Simulation summary

Compound; Symmetry; Case; Functional; Result; measured
kesterite SnZnAgCuS4; -; -; r2SCAN0; computed direct band gap 2.180 eV; SnZnAgCuS4 (I-4): band gap = 1.57 eV (film, reflectance)
MgSeO4; Cmcm; -; HSE06 hybrid DFT; computed direct band gap 5.424 eV; -
Nb2HfO7; Pa-3, no. 205; -; HSE06 hybrid DFT; computed direct band gap 5.286 eV; -
Mg2RbKP2; P4mm, no. 99; -; r2SCAN meta-GGA; computed direct band gap 2.197 eV; -
Li3SbS4; P-43m, no. 215; (001) in-plane biaxial strain of +1%, no out-of-plane cell relaxation; PBEsol+D3(BJ); computed direct band gap 1.274 eV; -
cubic Sr2Si; -; (001) in-plane biaxial strain of +1.6%, no out-of-plane cell relaxation; HSEsol; computed direct band gap 0.727 eV; -
LaGe2TaO8; I-4, no. 82; -; r2SCAN meta-GGA; computed direct band gap 3.965 eV; -
B2PN; P-4m2; -; GFN1-xTB (tight binding); computed direct band gap 3.322 eV; -
BaAl2O4; Ama2; -; GLLB-SC; computed direct band gap 7.662 eV; BaAl2O4 (P63): optical gap = 6.5 eV (roughly, at 10 K, by ultraviolet excitation spectroscopy, on a powder)
alpha-ZnP2; P43212; +3% shear strain between [001] and [100]; DFT (PBEsol); computed direct band gap 1.448 eV; unstrained ZnP2 (P43212): smallest direct gap = 2.46 eV (at an unstated temperature)
Be4KAs3; P4/mmm, no. 123; -; r2SCAN0; computed direct band gap 2.474 eV; -
Au2Al2S3Se; C2; -; DFT (PBEsol); computed direct band gap 1.854 eV; -
Ga3InP3Sb; R3m, no. 160; -; HISS; "computed direct band gap 0.729 eV; harmonic average of the effective mass of holes over crystal directions 0.198 m0"; -
AlGa2In3As6; P3m1, no. 156; -; HSE12s; computed direct band gap 0.815 eV; -
Na3SbS4; I-43m; -; DFT-LDA; computed direct band gap 1.932 eV; -
Al4GaPSb4; R3m, no. 160; -; HSE06 hybrid DFT; computed direct band gap 0.798 eV; -